Calculated properties

Ge1 Hf1 S4 [Pnma] was studied in HSEsol (remark: without LO-TO splitting), where its highest zone-center phonon equals 453 cm⁻¹. As12 Hg1 Si6 Zn5 [I-4] was studied in r²SCANh (remark: without LO-TO splitting), where its highest zone-center phonon equals 418 cm⁻¹. C5 Ga2 Mg2 N10 [P-1] was studied in r²SCANh (remark: without LO-TO splitting), where its highest zone-center phonon equals 2238 cm⁻¹. NaCuMgTiO4 [P21/m] was studied in r²SCAN+U (remark: without LO-TO splitting), where its highest zone-center phonon equals 734 cm⁻¹. Ga1 N6 Pa3 [Cmc2_1] was studied in r²SCANh (remark: without LO-TO splitting), where its highest zone-center phonon equals 733 cm⁻¹. scandium arsenate (ScAsO4) [Cmcm] was studied in r2SCAN (remark: without LO-TO splitting), where its highest zone-center phonon equals 922 cm⁻¹. Within r2SCAN, Zn(NH2)F [Pna21] (remark: without LO-TO splitting) is found to have a highest zone-center phonon of 3501 cm⁻¹. Gd5 O12 Sc3 [P1] was studied in r2SCAN (remark: without LO-TO splitting), where its highest zone-center phonon equals 631 cm⁻¹. Bi1 Li1 Se2 [Fd-3m] was studied in r2SCAN (remark: without LO-TO splitting), where its highest zone-center phonon equals 217 cm⁻¹. Within r²SCANh, K1 Li1 Sn2 Te3 [P6_3/mmc] (remark: without LO-TO splitting) is found to have a highest zone-center phonon of 370 cm⁻¹. Al2 Ca1 Mg3 Na2 S8 [P1] was studied in r2SCAN (remark: without LO-TO splitting), where its highest zone-center phonon equals 462 cm⁻¹. Within r2SCAN, Al2O3 [Pnnm] (remark: without LO-TO splitting) is found to have a highest zone-center phonon of 968 cm⁻¹. Measurements on Al2O3 (corundum, R-3c) find a highest zone-centre phonon of 751 cm⁻¹ (ceramic, Raman backscattering). Cs2LiTaO4 [Fddd] was studied in r²SCANh (remark: without LO-TO splitting), where its highest zone-center phonon equals 851 cm⁻¹. Within r²SCAN0, CaCd2(O2)3 [Pbca] (remark: without LO-TO splitting) is found to have a highest zone-center phonon of 973 cm⁻¹. La4 O12 Ti3 [R-3] was studied in PBEsol (remark: without LO-TO splitting), where its highest zone-center phonon equals 747 cm⁻¹. zinc tantalate (ZnTa2O6) [R3] was studied in HSEsol (remark: without LO-TO splitting), where its highest zone-center phonon equals 967 cm⁻¹. Within PBEsol+U, Rb6Mn2ZrO2F10 [I4/mmm] (remark: without LO-TO splitting) is found to have a highest zone-center phonon of 451 cm⁻¹. Within HSEsol, Ba3 O12 Sc2 Sr1 Ta2 [Pn-3m] (remark: without LO-TO splitting) is found to have a highest zone-center phonon of 860 cm⁻¹. BaCd(O2)2 [I41/a] was studied in r²SCANh (remark: without LO-TO splitting), where its highest zone-center phonon equals 785 cm⁻¹. Cu1 Mo2 O7 [P2/c] was studied in r²SCAN+U (remark: without LO-TO splitting), where its highest zone-center phonon equals 1002 cm⁻¹. Ba3 Ir1 O9 Sc2 [P-3m1] was studied in r2SCAN (remark: without LO-TO splitting), where its highest zone-center phonon equals 782 cm⁻¹. rhombohedral barium titanate was studied in r2SCAN (remark: without LO-TO splitting), where its highest zone-center phonon equals 541 cm⁻¹. In experiments on BaTiO3 (R3m), the highest zone-centre phonon is 522 cm⁻¹ (single crystal, Raman scattering). Within r2SCAN, Ge1 Hf3 O12 Ti2 [I4_1/a] (remark: without LO-TO splitting) is found to have a highest zone-center phonon of 789 cm⁻¹. Ag1 Au2 Na3 Se3 [Pnma] was studied in r²SCANh (remark: without LO-TO splitting), where its highest zone-center phonon equals 244 cm⁻¹.